Computed values

r²SCAN predicts that KPbO(BO3) (space group Pnma) has a cell volume per atom of 14.2 A^3/atom.

r2SCAN+U predicts that tetragonal Bi4 Co1 Ni1 O8 (space group P4/n) has a cell volume per atom of 15.0 A^3/atom.

PBE gives monoclinic Ba2 Bi1 O6 Tm1 (space group C2/m) a cell volume per atom of 16.0 A^3/atom.

PBE gives Rb3BO3 (space group R-3c) a cell volume per atom of 25.3 A^3/atom.

r²SCAN predicts that triclinic Al3 Ge1 H2 La2 (space group P1) has a cell volume per atom of 18.4 A^3/atom.

PBE gives Sc2CuP2 (space group P63/mmc) a cell volume per atom of 16.8 A^3/atom.

r2SCAN+D4 gives trigonal Bi1 I4 Li3 Se1 (space group P3̄m1) a cell volume per atom of 32.9 A^3/atom.

PBE gives Ba2YbTaO6 (space group Fm-3m) a cell volume per atom of 15.2 A^3/atom. In experiments on Ba2YbTaO6 (Fm-3m), the volume is 14.77 Å³/atom (diffraction).

r²SCAN gives monoclinic Li3 O9 Ti4 (space group Cm) a cell volume per atom of 10.1 A^3/atom.

r2SCAN+rVV10 gives monoclinic Bi1 Lu1 Na2 S4 (space group P2/m) a cell volume per atom of 22.4 A^3/atom.

r²SCAN predicts that ThO(CN2) (space group C2/m) has a cell volume per atom of 13.1 A^3/atom.

HSEsol gives Tm₂MgSe₄ spinel a cell volume per atom of 26.5 A^3/atom.

r²SCAN predicts that hexagonal Al2 Nb1 Ti1 Zr2 (space group P6̄m2) has a cell volume per atom of 18.6 A^3/atom.

PBE gives cubic Br8 Fe1 P1 (space group F4̄3m) a cell volume per atom of 44.6 A^3/atom.

r2SCAN+rVV10 gives HfSnF6 (space group C2/m) a cell volume per atom of 15.0 A^3/atom.

PBE gives T2-MgAl₂C₂ a cell volume per atom of 11.6 A^3/atom. As measured, it has a volume of 11.49 Å³/atom (298 K, diffraction).